Calculated properties

| compound | space group | case | lab value | method | remark | result |
|---|---|---|---|---|---|---|
| hexagonal Ir3GdB2 | P6/mmm | - | - | r²SCAN | - | formation energy from the elements -0.74 eV atom⁻¹ |
| monoclinic FeLa3Br3 | P2_1/m | - | - | r²SCAN+rVV10 | - | compression modulus 28 GPa |
| monoclinic PbSBr | C2/m | - | - | HSE06 | - | calculated min. direct gap 2.06 eV |
| tetragonal V8BiY7O32(001) surface | I-4 | - | - | r²SCAN | - | surface energy γ 0.75 J/m2 |
| monoclinic AuCsSiS3(110) surface | C2/m | sites: 1 | - | the study of adsorption in the RPA (on RPBE's orbitals and r²SCAN+rVV10's structures) | - | RPA adsorption energy of CO -0.15 eV |
| monoclinic ordered Ag5Sn0.125Si0.875O4 | Cm | - | - | HSEsol | - | formation energy from the elements -0.85 eV atom⁻¹ |
| tetragonal NbHfGe | I4/mmm | - | - | r²SCAN | - | magnetic moment per atom 0.00 μB per atom |
| orthorhombic CrMg2N3 | Cmc2_1 | - | - | HSE06 | - | calculated min. direct gap 1.76 eV |
| monoclinic BiNa3O4 | P2/c | - | volume 13.08 Å³/atom (diffraction) | r²SCAN | - | volume 12.9 A^3/atom |
| Rb4SiS4 | P42/nmc | - | - | r²SCAN+rVV10 | - | shear modulus μ 8 GPa; modulus of elasticity in tension 23 GPa |
| PmAg3Te3 | R-3 | (11-23) surface | - | r²SCAN+rVV10 | 4f levels left out | valence band maximum below the vacuum level 5.06 eV |
| monoclinic Rh2Ho5O12 | C2/m | - | - | r²SCAN | - | compression modulus 172 GPa |
| cubic BAs | F-43m | - | shear modulus 128 GPa (zincblende, single crystal, averaged), Young's modulus 388 GPa (cubic, single crystal) | r²SCAN+rVV10 | - | shear modulus μ 138 GPa; modulus of elasticity in tension 313 GPa |
| trigonal Al2BaGe2(10-11) surface | P-3m1 | - | - | r²SCAN | - | surface energy γ 0.49 J/m2 |
| spinel MgY2Se4 | - | - | - | HSE06 | - | formation energy from the elements -1.94 eV atom⁻¹ |
| orthorhombic AlGaO3 | Pna2_1 | - | - | the study of doping limits (r²SCAN, against HSE06's band edges) | - | n-type dopability limit below the conduction-band minimum (CBM) 0.47 eV; p-type Fermi-level pinning energy above the valence-band maximum 1.68 eV |